Task: estimate the hybrid DFT (HSE06) result for Ag2GeS3 (Cc) (+0.5% biaxial strain in the (010) plane).
Answer: lattice parameter a 6.840 Å, unit cell dimension b 12.36 Å, c-axis length 6.686 Å, mass density 4.686 g cm⁻³, average nearest-neighbor distance ⟨dNN⟩ 2.314 Å and d_min(Ge–first shell) 2.173 Å
As measured, unstrained Ag2GeS3 (orthorhombic, Cmc21) has a density of 4.82 g/cm³ (experimental).

Task: estimate the DFT (r2SCAN) result for Cd4ZnS4Te (I-4m2).
Answer: lattice parameter a 4.184 Å, c-axis length 29.53 Å, mass density 4.952 g cm⁻³ and average nearest-neighbor distance ⟨dNN⟩ 2.528 Å

Task: estimate the DFT (r2SCAN) result for tetragonal Ag2CdSe4 (I41/a) (pressure: 8 GPa).
Answer: lattice parameter a 6.283 Å, c-axis length 14.52 Å, mass density 7.463 g cm⁻³, average nearest-neighbor distance ⟨dNN⟩ 2.514 Å, d_min(Ag–first shell) 2.570 Å and longest center-to-vertex distance in the Ag coordination polyhedron 2.609 Å

Task: estimate the r2SCAN+D3(BJ) result for trigonal Ti2Mo2S5Te3 (P3m1).
Answer: lattice parameter a 3.371 Å, c-axis length 25.85 Å, mass density 5.421 g cm⁻³, average nearest-neighbor distance ⟨dNN⟩ 2.499 Å, d_min(Mo–first shell) 2.428 Å and longest center-to-vertex distance in the Mo coordination polyhedron 2.711 Å

Task: estimate the DFT (r2SCAN) result for cubic MgCd3O4 (P-43m).
Answer: lattice parameter a 4.938 Å, mass density 5.870 g cm⁻³ and average nearest-neighbor distance ⟨dNN⟩ 2.061 Å

Q: What does r2SCAN+D3(BJ) give for rhombohedral ZrOHI (R-3m) (pressure: 4 GPa)?
A: The lattice parameter a is 3.595 Å, the c-axis length is 31.97 Å, the mass density is 6.546 g cm⁻³, the average nearest-neighbor distance ⟨dNN⟩ is 2.299 Å, the d_min(H–first shell) is 2.092 Å and the longest center-to-vertex distance in the H coordination polyhedron is 2.315 Å.

Task: estimate the hybrid DFT (HSE06) result for LiCdPTe4 (I-4).
Answer: lattice parameter a 6.743 Å, c-axis length 10.57 Å, mass density 4.565 g cm⁻³, average nearest-neighbor distance ⟨dNN⟩ 2.554 Å, d_min(Cd–first shell) 2.840 Å and longest center-to-vertex distance in the Cd coordination polyhedron 2.840 Å

Q: What does DFT (r2SCAN) give for InGa3NP2As (Pmm2)?
A: The lattice parameter a is 3.830 Å, the unit cell dimension b is 7.592 Å, the c-axis length is 5.361 Å, the mass density is 5.059 g cm⁻³, the average nearest-neighbor distance ⟨dNN⟩ is 2.192 Å and the d_min(Ga–first shell) is 1.975 Å.

Task: estimate the DFT (r2SCAN) result for InAl2N3 (P-3m1) (at 9 GPa).
Answer: lattice parameter a 2.966 Å, c-axis length 7.372 Å, mass density 6.234 g cm⁻³, average nearest-neighbor distance ⟨dNN⟩ 2.071 Å, d_min(N–first shell) 2.031 Å and longest center-to-vertex distance in the N coordination polyhedron 2.244 Å

Q: What does DFT (r2SCAN) give for rhombohedral YScN2 (R3m)?
A: The lattice parameter a is 3.326 Å, the c-axis length is 65.15 Å, the mass density is 5.168 g cm⁻³ and the average nearest-neighbor distance ⟨dNN⟩ is 2.340 Å.

Task: estimate the hybrid DFT (HSE06) result for orthorhombic tridymite (SiO2) (C2221) (pressure: 3 GPa).
Answer: lattice parameter a 4.740 Å, unit cell dimension b 8.685 Å, c-axis length 7.958 Å, mass density 2.436 g cm⁻³, average nearest-neighbor distance ⟨dNN⟩ 1.602 Å and d_min(O–first shell) 1.595 Å
As measured, SiO2 (C2221) has a = 5.034, b = 8.755, c = 8.212 Å (diffraction, on the paper's own axes). As measured, SiO2 (α-tridymite, C2221) at ambient pressure has a density of 2.26 g/cm³ (natural mineral).

Task: estimate the r2SCAN+rVV10 result for Sn2Sb2STe4 (P-3m1).
Answer: lattice parameter a 4.287 Å, c-axis length 17.30 Å, mass density 6.172 g cm⁻³ and average nearest-neighbor distance ⟨dNN⟩ 2.999 Å

Task: estimate the DFT (r2SCAN) result for NiPtF6 (R-3) (remark: doubtful).
Answer: lattice parameter a 4.915 Å
As measured, NiPtF6 (R-3) has a = 4.93, c = 13.68 Å (diffraction).

Task: estimate the DFT (r2SCAN) result for trigonal CsNaPH (P3m1).
Answer: lattice parameter a 5.105 Å, c-axis length 4.883 Å, mass density 2.830 g cm⁻³, average nearest-neighbor distance ⟨dNN⟩ 2.237 Å, d_min(H–first shell) 1.440 Å and longest center-to-vertex distance in the H coordination polyhedron 1.440 Å

Task: estimate the r2SCAN+D3(BJ) result for In2Te5 (C2/m) (+1.5% uniaxial strain along [010]).
Answer: lattice parameter a 13.60 Å, unit cell dimension b 4.397 Å, c-axis length 9.901 Å, mass density 5.886 g cm⁻³, average nearest-neighbor distance ⟨dNN⟩ 2.819 Å and d_min(Te–first shell) 2.742 Å

Task: estimate the DFT (PBEsol) result for Y3Au3Ag3Al2Ga (Imm2) (+1.2% uniaxial strain along [001]).
Answer: lattice parameter a 4.725 Å, unit cell dimension b 14.20 Å, c-axis length 6.833 Å, mass density 9.452 g cm⁻³, average nearest-neighbor distance ⟨dNN⟩ 2.851 Å and d_min(Ag–first shell) 2.838 Å

Task: estimate the DFT (r2SCAN) result for orthorhombic NaCd2InSe2S2 (Fmm2).
Answer: lattice parameter a 8.673 Å, unit cell dimension b 8.857 Å, c-axis length 11.54 Å, mass density 4.381 g cm⁻³ and average nearest-neighbor distance ⟨dNN⟩ 2.557 Å

Task: estimate the DFT (r2SCAN) result for β-Ge3N4.
Answer: lattice parameter a 8.044 Å, c-axis length 3.080 Å, mass density 5.271 g cm⁻³ and average nearest-neighbor distance ⟨dNN⟩ 1.834 Å
Measurements on Ge3N4 (P63/m) find a = 8.038, c = 3.074 Å (powder). Measurements on Ge3N4 (phase not stated) find a density of 5.25 g/cm³ (300 K).

Task: estimate the DFT (r2SCAN) result for rhombohedral Zr2Ti3Ir (R-3m).
Answer: lattice parameter a 5.594 Å, c-axis length 12.17 Å, mass density 7.830 g cm⁻³ and average nearest-neighbor distance ⟨dNN⟩ 2.732 Å

Task: estimate the DFT (r2SCAN) result for Si (P21/m) (at 4 GPa).
Answer: lattice parameter a 6.060 Å, unit cell dimension b 3.794 Å, c-axis length 8.955 Å, mass density 2.349 g cm⁻³, average nearest-neighbor distance ⟨dNN⟩ 2.306 Å and d_min(Si–first shell) 2.258 Å
In the lab, Si (diamond type, Fd-3m) at ambient pressure shows a density of 2.33 g/cm³.

Q: What does DFT (r2SCAN) give for Nb4Se3S (P-6m2) (at 10 GPa)?
A: The lattice parameter a is 6.678 Å, the c-axis length is 3.409 Å, the mass density is 8.081 g cm⁻³, the average nearest-neighbor distance ⟨dNN⟩ is 2.516 Å, the d_min(Se–first shell) is 2.595 Å and the longest center-to-vertex distance in the Se coordination polyhedron is 2.638 Å.

Task: estimate the rVV10 result for rhombohedral Hf3S2SeTe3 (R3).
Answer: lattice parameter a 6.672 Å, c-axis length 19.30 Å, mass density 7.106 g cm⁻³ and average nearest-neighbor distance ⟨dNN⟩ 2.696 Å

Q: What does DFT (r2SCAN) give for tetragonal NbAu (P4/mmm)?
A: The lattice parameter a is 2.883 Å, the c-axis length is 4.185 Å, the mass density is 13.84 g cm⁻³, the average nearest-neighbor distance ⟨dNN⟩ is 2.883 Å and the avg. distance from Nb to its 12 NNs is 2.908 Å.

Task: estimate the DFT (r2SCAN) result for Sc2Ru3Ni (R-3m).
Answer: lattice parameter a 5.084 Å, c-axis length 12.43 Å, mass density 8.087 g cm⁻³ and average nearest-neighbor distance ⟨dNN⟩ 2.682 Å